Computed values

Q: What does SevenNet-l3i5 (machine-learned potential) give for Mg₄InNbO₈ [No. 82]?
A: The volume is 14.2 Å³/atom.

Task: estimate the PBEsol+SOC result for YGa₃ [No. 221] (constrained to the YAl₃ lattice).
Answer: density of states within about 0.2 eV of the Fermi level 0.408 states/eV per atom and mean Fermi velocity 7.564 10⁵ m/s

Task: estimate the PBEsol result for antifluorite Li2Te [Fm-3m] (-3% uniaxial strain along [001]) (remark: without LO-TO splitting).
Answer: highest zone-center phonon frequency 328 cm-1

Task: estimate the PBEsol result for a two-dimensional structure of SrBrI (remark: without LO-TO splitting).
Answer: highest zone-center phonon frequency 160 cm-1

Q: What does vdW-DF-cx give for Ca3AsSb [Pmm2] (+2% biaxial strain in the (001) plane, other dimensions held) (remark: doubtful)?
A: The hole mass (harmonic mean over directions) is 0.705 m_e.

Q: What does PBEsol give for Li₂LuInO₄ [No. 119]?
A: The lowest optical phonon at the zone centre (negative if imaginary) is 78.42 cm⁻¹ and the mean electronic relative permittivity is 4.106.

Q: What does PBE give for SnZr₂CGe₂ [No. 119] ((001)-plane biaxial strain: -1.5%) (remark: doubtful)?
A: The energy relative to the unstrained cell is 2.170 meV/atom.

Q: What does optB88-vdW give for Ba2ZrTiO6 [P4/mmm] (+1.5% uniaxial strain along [110])?
A: The calculated band gap is 1.77 eV.
As measured, unstrained Ba2ZrTiO6 (alloy, Pm-3m) has a band gap of 3.3 eV (diffuse reflectance).

Q: What does MACE-MPA-0 (machine-learned potential) give for TiMn4Al8 [I4/mmm]?
A: The bulk modulus is 99 GPa.

Q: What does PET-OMat-S (machine-learned potential) give for Pd₂RuNiGe₂ [No. 187] (P = 2.5 GPa)?
A: The volume is 14.0 Å³/atom.

Q: What does PET-OMat-S (machine-learned potential) give for ZrCr3N4 [Cmmm] (remark: not the ground state)?
A: The lowest optical phonon at the zone centre (negative if imaginary) is 120.3 cm⁻¹.

Q: What does PET-OMat-S (machine-learned potential) give for face-centered cubic Pb?
A: The volume is 32.5 Å³/atom.
When it is measured, the volume is 30.32 Å³/atom (diffraction).

Q: What does PBEsol give for Mg₄GeSiO₈ [No. 156] (+1.6% [0001] uniaxial strain)?
A: The mean transverse strain is -0.382 %.

Q: What does r²SCAN give for fluorite-type LaH2 [Fm-3m]?
A: The elastic constant C44 is 51.50 GPa, the Poisson's ratio (Hill average) is 0.260, the longitudinal speed of sound in a polycrystal is 4.686 km/s, the transverse speed of sound in a polycrystal is 2.670 km/s and the elastic Debye temperature is 357.0 K.
As measured, it has a Debye temperature of 243 K.

Task: estimate the r²SCAN result for Pd [Fm-3m] (at 4.5 GPa).
Answer: lattice constant a 3.882 Å, density 12.08 g/cm³, mean distance to the nearest neighbour 2.745 Å, shortest distance from Pd to its first shell of neighbours 2.745 Å, longest distance from Pd to its first shell of neighbours 2.745 Å and change in volume -2.242 %
Experimentally, Pd (Fm-3m) at ambient pressure has a density of 12 g/cm³ (at STP). Experimentally, Pd (fcc, Fm-3m) at ambient pressure has a = 3.89 Å.

Q: What does PBE give for MnFe₂Si [No. 166] (-3% equibiaxial strain in (11-20), other strain components zero) (remark: doubtful)?
A: The mean distance to the nearest neighbour is 2.334 Å, the shortest distance from Fe to its first shell of neighbours is 2.334 Å and the longest distance from Fe to its first shell of neighbours is 2.778 Å.

Q: What does PBE+U give for K2NiS2O6 [R-3m]?
A: The largest spin moment on one atom is 1.810 μB.

Q: What does MACE-MPA-0 (machine-learned potential) give for Sr₈Sb₄OH₂ [No. 139] (remark: without LO-TO splitting)?
A: The highest zone-center phonon frequency is 927 cm-1.

Q: What does GFN1-xTB (tight binding) give for brookite TiO₂ ((010)-plane biaxial strain: +0.8%)?
A: The hole mass (harmonic mean over directions) is 2.460 m_e, the energy relative to the unstrained cell is 0.931 meV/atom and the mean in-plane stress, positive in tension is 1.927 GPa.
Measurements on unstrained TiO2 (anatase, I41/amd) find a hole mass of 0.8 m_e (298 K).

Task: estimate the PBEsol result for RbYS₂ [No. 166] ((11-20)-plane biaxial strain: -2%).
Answer: energy relative to the unstrained cell 6.854 meV/atom and mean in-plane stress, positive in tension -2.145 GPa

Task: estimate the r²SCAN result for Al₅P₃As₂ [No. 119] ((110)-plane biaxial strain: -2.25%).
Answer: lowest optical phonon at the zone centre (negative if imaginary) 87.65 cm⁻¹, mean electronic relative permittivity 7.648 and long-wavelength refractive index (mean over directions) 2.765

Task: estimate the PBEsol result for Ag [No. 139].
Answer: density of states within about 0.2 eV of the Fermi level 0.284 states/eV per atom and mean Fermi velocity 13.78 10⁵ m/s

Task: estimate the PBE result for GaAlO3 [R-3] (-1.6% biaxial strain in the (0001) plane).
Answer: lowest optical phonon at the zone centre (negative if imaginary) 171.8 cm⁻¹

Task: estimate the PBEsol result for Ag₃Au₃Sb₂ [No. 160].
Answer: density 12.67 g/cm³, mean distance to the nearest neighbour 2.883 Å, lattice constant a 4.754 Å, lattice constant c 23.27 Å and mean distance from the Sb site to its 8 nearest neighbours 2.911 Å

Task: estimate the PBEsol result for Ni₂AuAg [No. 25] (uniaxial ε_[100] = -3%, ε_⊥ = 0).
Answer: mean Fermi velocity 2.433 10⁵ m/s, largest spin moment on one atom 0.297 μB, energy relative to the unstrained cell 10.94 meV/atom and uniaxial stress, positive in tension -8.976 GPa

Task: estimate the PBE+U result for Li₂SnMn₃O₈ [No. 9].
Answer: lattice constant a 5.819 Å, lattice constant b 10.63 Å, lattice constant c 9.771 Å and β of the conventional cell 90.10 °

Q: What does PBE give for zinc-blende AlSb ((001)-plane biaxial strain: +1%) (remark: without LO-TO splitting)?
A: The highest zone-center phonon frequency is 299 cm-1.
In the lab, unstrained AlSb (F-43m) shows a highest zone-centre phonon of 319 cm⁻¹ (infrared reststrahlen reflectivity).

Q: What does LDA give for NiZnSn₂ [No. 164]?
A: The lowest optical phonon at the zone centre (negative if imaginary) is 122.7 cm⁻¹.

Q: What does PBE give for In3P2Sb [I-4m2]?
A: The formation energy is -0.15 eV/atom.

Task: estimate the PBEsol result for Co₃Cu₃Sn₂ [No. 25] (uniaxial ε_[100] = +2.4%, ε_⊥ = 0).
Answer: density of states within about 0.2 eV of the Fermi level 0.986 states/eV per atom, spin polarisation near the Fermi level -49.93 %, largest spin moment on one atom 1.092 μB, energy relative to the unstrained cell 5.563 meV/atom and uniaxial stress, positive in tension 5.505 GPa

Q: What does MACE-MPA-0 (machine-learned potential) give for Cs₂NaLaCl₆ [No. 123]?
A: The lowest optical phonon at the zone centre (negative if imaginary) is -38.99 cm⁻¹.

Q: What does PBEsol give for ScGa₃Al₂As₆ [No. 156]?
A: The hole mass (harmonic mean over directions) is 0.257 m_e.